Calculated properties

Q: What does PET-OMAD-S (machine-learned potential) give for Ag2CdGeS3Te in No. 1?
A: The vt (polycrystal) is 1.653 km/s and the Debye temperature ΘD from the average sound velocity is 191.4 K.

Task: estimate the DFT-LDA result for rock-salt HgS.
Answer: mean atomic volume 19.7 A^3/atom
Experiment gives HgS (F-43m) a volume of 25.05 Å³/atom (diffraction).